DFT results

Within r²SCAN+rVV10, BiLa4PSe2 [No. 10] is found to have a reflectance (450 nm) of 30 %, a reflectance (550 nm) of 29 %, a reflectance (633 nm) of 24 % and a reflectance (650 nm) of 23 %.
BiLa6Te5 [No. 12] was studied in r²SCAN+rVV10, where its elastic constant (C11) equals 94.7 GPa, its elastic constant (C12) equals 32.5 GPa, its elastic constant (C13) equals 50.4 GPa, its elastic constant (C22) equals 95.2 GPa, its elastic constant (C23) equals 51.2 GPa and its elastic constant (C33) equals 76.1 GPa.
Cr3SCl7 [No. 156] was studied in r²SCAN+U+rVV10, where its energy above hull equals 14 meV/atom and its density equals 3.07 g/cm³.
Within r²SCAN + spin-orbit coupling, C8H8Br2N2O3 [No. 9] is found to have a valence spin splitting of 21 meV, a valence spin splitting coefficient α of 0.17 eV Å and a conduction spin splitting of 0.00 meV.
PbCd(BO3)2 [R-3] was studied in r²SCAN shifted to the HSE06 gap, where its refractive index at 589 nm (across c) equals 2.07 and its refractive index at 589 nm (along c) equals 1.91.
Ru2La2Ca3 [No. 12] was studied in r2SCAN meta-GGA, where its permittivity at 633 nm (ε1) equals -2.2 and its permittivity at 633 nm (ε2) equals 17.
Within r2SCAN meta-GGA, Cu9SrSi4 [No. 140] is found to have a states at the Fermi level per eV per atom of its element (Sr 4d) of 0.29, a states at the Fermi level per eV per atom of its element (Cu 3d) of 0.054 and a states at the Fermi level per eV per atom of its element (Si 3p) of 0.20.
Within r2SCAN meta-GGA, Au6YSi2 [No. 123] is found to have a mean Bader charge (Y) of 1.83 e, a mean Bader charge (Au) of -0.45 e and a mean Bader charge (Si) of 0.45 e.
Na3Sc3ZrSe8 [R-3m] was studied in r2SCAN meta-GGA, where its distance to the next valence band equals 0.00 eV.
NpPtRb2O6 [No. 139] was studied in r2SCAN meta-GGA, where its states at Fermi level with spin-orbit coupling equals 0.29 per eV per atom.
Within r2SCAN meta-GGA, YTl3As2O6 [No. 164] is found to have an electron mass (in the ab plane) of 2.4 m_e and an electron mass (along c) of 4.0 m_e.
Ti4NiIr3 [I4/mmm] was studied in r2SCAN meta-GGA, where its electrons per atom (filled shells, Ti 3d) equals 2.8, its band centre from the Fermi level (filled shells, Ti 3d) equals -2.75 eV, its electrons per atom (filled shells, Ni 3d) equals 8.8, its band centre from the Fermi level (filled shells, Ni 3d) equals -2.35 eV, its electrons per atom (filled shells, Ir 5d) equals 8.0 and its band centre from the Fermi level (filled shells, Ir 5d) equals -3.81 eV.
Within r²SCAN + spin-orbit coupling, Pb3UO6 [Pnma] is found to have a r2SCAN gap with the coupling of 1.50 eV.
AlInO3 [No. 62] was studied in r²SCAN + spin-orbit coupling, where its valence spin splitting equals 0.00 meV, its valence spin splitting coefficient α equals 0.00 eV Å, its conduction spin splitting equals 0.00 meV and its conduction spin splitting coefficient α equals 0.00 eV Å.
In experiments on Ca4Sb2O (I4/mmm), the volume is 25.53 Å³/atom (diffraction). Ca4Sb2O [P21/m] was studied in r²SCAN+rVV10, where its volume equals 27.6 Å³ per atom.
Within r²SCAN+rVV10, VAg2Rb2Te4 [No. 21] is found to have a plasma frequency of 0.92 eV, a rms Fermi velocity of 2.03 ×10⁵ m/s, a resistivity times mean free path of 122 ×10⁻¹⁶ Ω m², a lowest plasma frequency of 0.51 eV, a highest plasma frequency of 1.15 eV and a resistivity times mean free path along best axis of 78.7 ×10⁻¹⁶ Ω m².
Within r2SCAN meta-GGA, tetragonal SrHfO3 [I4/mcm] is found to have a field gradient Vzz (Sr) of -6.70 ×10²¹ V/m², a field gradient's asymmetry (Sr) of 0.00, a quadrupole coupling size (Sr) of 49.4 MHz, a highest NQR line (Sr) of 8.23 MHz, a field gradient Vzz (Hf) of -0.012 ×10²¹ V/m² and a field gradient's asymmetry (Hf) of 0.00.
Within r²SCAN+rVV10, BiCdSb [No. 12] is found to have a states at the Fermi level of 0.39 per eV per atom.
Within r²SCAN+rVV10, iridium(IV) fluoride [No. 64] is found to have a hole mass (along a) of 9.0 m_e, a hole mass (along b) of 10 m_e and a hole mass (along c) of 11 m_e.
Al3Pt12Ta [No. 123] was studied in r2SCAN meta-GGA, where its interband ε2 (3 eV) equals 20 and its interband ε2 (5 eV) equals 7.1.
TaTi2Sb [No. 40] was studied in r2SCAN meta-GGA, where its net moment equals 0.41 μB per atom.
Within r2SCAN meta-GGA, GaInMg [No. 189] is found to have an electrons per atom (filled shells, In 5s) of 1.3, a band centre from the Fermi level (filled shells, In 5s) of -4.94 eV, an electrons per atom (filled shells, In 5p) of 2.0, a band centre from the Fermi level (filled shells, In 5p) of -3.47 eV, an electrons per atom (filled shells, Ga 4s) of 1.4 and a band centre from the Fermi level (filled shells, Ga 4s) of -6.08 eV.
Within r²SCAN+rVV10, C10H7F3O3 [No. 2] is found to have a mean electron mass of 6.90 electron masses.
GdOs2Si2 [I4/mmm] was studied in r2SCAN meta-GGA, where its net moment equals 1.44 μB per atom.
CsNI [No. 12] was studied in r²SCAN + spin-orbit coupling, where its valence spin splitting equals 0.00 meV, its valence spin splitting coefficient α equals 0.00 eV Å, its conduction spin splitting equals 0.00 meV and its conduction spin splitting coefficient α equals 0.00 eV Å.
Within r2SCAN meta-GGA, ZnIr2Zr3 [No. 51] is found to have a permittivity at 633 nm (ε1) of 1.7 and a permittivity at 633 nm (ε2) of 27.
Sn2Ga3CoLa3 [No. 189] was studied in r2SCAN meta-GGA, where its magnetisation equals 0.037 T and its spin polarisation at Fermi level equals 36 %.
Within r2SCAN meta-GGA, Pt2Rh6Ta [No. 12] is found to have a mean Bader charge (Ta) of 1.69 e, a mean Bader charge (Rh) of -0.10 e and a mean Bader charge (Pt) of -0.56 e.
Cu5La [No. 216] was studied in r2SCAN meta-GGA, where its elastic constant (C11) equals 146 GPa, its elastic constant (C12) equals 86.5 GPa and its elastic constant (C44) equals 24.0 GPa.
Cs3U3SnS8 [R-3m] was studied in r²SCAN+rVV10, where its states at the Fermi level per eV per atom of its element (U 6d) equals 0.16, its states at the Fermi level per eV per atom of its element (U 5f) equals 1.00, its states at the Fermi level per eV per atom of its element (Sn 5s) equals 0.002, its states at the Fermi level per eV per atom of its element (Sn 5p) equals 0.002 and its states at the Fermi level per eV per atom of its element (S 3p) equals 0.044.
TaH6C2O2Br3 [No. 2] was studied in r²SCAN + spin-orbit coupling, where its valence spin splitting equals 0.00 meV, its valence spin splitting coefficient α equals 0.00 eV Å, its conduction spin splitting equals 0.00 meV and its conduction spin splitting coefficient α equals 0.00 eV Å.
Within r2SCAN meta-GGA, Sn3Ti5Hf [No. 193] is found to have a net moment of 0.00 μB per atom.